formula; symmetry; case; method; remark; result; measured
TaNbN; Cm, no. 8; +1.6% biaxial strain in the (001) plane, other dimensions held; LAK; -; density of states within about 0.2 eV of the Fermi level 0.345 states/eV per atom; -
Cu5NiSn2; Pm, no. 6; -; PET-OMat-S (machine-learned potential); without LO-TO splitting; highest zone-center phonon frequency 223 cm⁻¹; -
K3NbO8; I-42m, no. 121; -; HSE06@PBE; -; theoretical band gap 5.12 eV; -
spinel Zr3N4; -; -; LDA; -; volume 13.2 Å³ per atom; Zr3N4 (I-43d): volume 10.94 Å³/atom (diffraction)
TaSi4C5; R3m, no. 160; -; PBEsol; -; "density 5.300 g/cm³; mean distance to the nearest neighbour 1.912 Å; lattice constant a 3.122 Å; lattice constant c 39.36 Å; mean distance from the Ta site to its 4 nearest neighbours 2.063 Å"; -
Mg5Zn2O7; C2/m, no. 12; -; PBE; -; mean electron effective mass 0.31 electron masses; -
Au4InAg; R3, no. 146; +1% biaxial strain in the (0001) plane; PBEsol; -; "lattice constant a 5.094 Å; lattice constant c 14.26 Å; density 15.71 g/cm³; mean distance to the nearest neighbour 2.910 Å; shortest distance from In to its first shell of neighbours 2.915 Å; longest distance from In to its first shell of neighbours 2.941 Å"; -
GeSb2STe3; -; free-standing 2D crystal, +3% uniaxial strain in its plane, at right angles to a shortest lattice vector, other dimensions held; GLLB-SC; -; theoretical smallest direct gap 0.734 eV; -
Hf4PtZn; C2/m, no. 12; -; PBE+rVV10L; -; density of states within about 0.2 eV of the Fermi level 0.620 states/eV per atom; -
MgCd2Se3; P3m1, no. 156; -; PET-OMAD-S (machine-learned potential); -; volume 27.5 Å³ per atom; -
Pb2SbTaO6; Amm2, no. 38; -; HSE06@PBE; -; theoretical band gap 1.35 eV; -
NiZnTi2O6; R3, no. 146; -3% uniaxial strain along [1-100], other dimensions held; WC; -; net magnetic moment 0.20 μB per atom; -